DFT results

Within LDA (VWN), bcc indium is found to have an electronic density of states near the Fermi level (within about 0.2 eV) of 0.471 states/eV per atom and a Fermi velocity averaged over the Fermi surface of 14.39 10⁵ m/s.
Within HSE03, a 2D form of Sb2SSeTe [R3m] (3 ML) (remark: doubtful) is found to have an ionisation energy of 5.06 eV.
a CdZnSSe(11$\bar{2}$0) slab [#156] (6.0 Å film) was studied in HSE06@PBE, where its calculated bandgap energy equals 3.00 eV. As measured, Cd0.5Zn0.5S0.5Se0.5 (wurtzite, P63mc) has a band gap of 2.45 eV (film, 300 K, optical transmission).
Within LDA, a freestanding sheet of orthorhombic germanium monosulfide (2 layers) is found to have an ionisation energy of 4.83 eV. Measurements on GeS (orthorhombic (GeS-type, Pnma)) find an ionisation energy of 5.7 eV (photoemission).
Within revPBE, Sn$_{9}$Si$_{7}$ [#35] is found to have an electronic density of states near the Fermi level (within about 0.4 eV) of 0.069 states/eV per atom.
Ge$_{3}$Si$_{3}$N$_{8}$ [#166] was studied in rSCAN (remark: doubtful: it includes the strain energy of another functional's geometry), where its formation energy from the elements equals -0.56 eV/atom.
The (11-20) surface of GaAlO3 [R-3] (7.4 Å film) was studied in HSE06@PBE, where its ionisation energy equals 8.39 eV.
Within PBEsol, a Zr$_{2}$CN(11$\bar{2}$0) slab [#166] (6.5 Å film) is found to have an electronic density of states near the Fermi level (within about 0.2 eV) of 0.516 states/eV per atom.
Within PBE, a neutral O interstitial in Cd2AlNbS6 [R3] (30-atom cell) is found to have a maximum atomic displacement in the host lattice of 0.380 Å.
an Al$_{6}$As$_{4}$SbP(0 1 0) slab [#8] (6.1 Å film) was studied in PBEsol+D3(BJ) (remark: doubtful: the gap is so narrow that the bands may be crossed or inverted), where its calculated bandgap energy equals 0.04 eV.
Within r2SCAN, a Bi substitutional on Sn (site 3 of 3) in Sn$_{3}$Ge$_{2}$SiN$_{8}$ [#6] (1 in 9) is found to have a total spin magnetic moment of the cell of 1 μ_B and a maximum atom-resolved spin moment of 0.244 μ_B.
a molybdenum phosphide(11$\bar{2}$0) slab [#187] (4.8 Å film) was studied in PBE (remark: doubtful), where its electronic density of states near the Fermi level (within about 0.2 eV) equals 0.404 states/eV per atom.